{"formula": "Al2IrRh", "sg": "P4/mmm", "xc": "PET-OMat-S (machine-learned potential)", "bulk modulus K [GPa]": 209}
{"formula": "Al2Mg2Sr", "sg": "Cm", "xc": "PET-OMat-S (machine-learned potential)", "bulk modulus K [GPa]": 36}
{"formula": "Al2InP2As", "sg": "Imm2", "xc": "GFN1-xTB (tight binding)", "bulk modulus K [GPa]": 68}
{"formula": "Cu4Ni", "sg": "R-3m", "xc": "EAM (force field)", "bulk modulus K [GPa]": 135}
{"formula": "ZrSi5C6", "sg": "R3", "xc": "PET-OMAD-S (machine-learned potential)", "bulk modulus K [GPa]": 193}
{"formula": "B3AlP3Sb", "sg": "Amm2", "xc": "PET-MAD-S 1.6 (machine-learned potential)", "bulk modulus K [GPa]": 118}
{"formula": "fcc Ir", "sg": "Fm-3m", "xc": "AM05", "bulk modulus K [GPa]": 394, "expt.": "bulk modulus = 360 GPa (fcc, 300 K, synchrotron powder XRD in diamond-anvil cell)"}
{"formula": "InS", "sg": "Fm-3m", "xc": "r²SCAN+D3(BJ)-ATM+SOC", "bulk modulus K [GPa]": 67}
{"formula": "CdCaGeP2", "sg": "P6_3mc", "xc": "DFT (PBEsol)", "bulk modulus K [GPa]": 54}
{"formula": "GaP", "xc": "DFT (PBE)", "bulk modulus K [GPa]": 74, "expt.": "bulk modulus = 88.7 GPa"}
{"formula": "PdAgLi2", "sg": "Fm-3m", "xc": "RPBE", "bulk modulus K [GPa]": 55}
{"formula": "PtRuPd2Si8", "sg": "Pmm2", "xc": "PET-OMat-S (machine-learned potential)", "bulk modulus K [GPa]": 137}
{"formula": "GeSe2", "sg": "P-3m1", "xc": "rev-vdW-DF2", "bulk modulus K [GPa]": 35}
{"formula": "GaIn2P3", "sg": "Imm2", "case": "constrained to the In2GaAs3 lattice", "xc": "PET-OMat-S (machine-learned potential)", "bulk modulus K [GPa]": 33}
{"formula": "TiPbI6", "sg": "R3", "xc": "PBE+D3(BJ)", "bulk modulus K [GPa]": 13}
{"formula": "ordered Cd0.5Zn0.5Te", "sg": "P3m1", "xc": "bond-order (force field)", "bulk modulus K [GPa]": 45}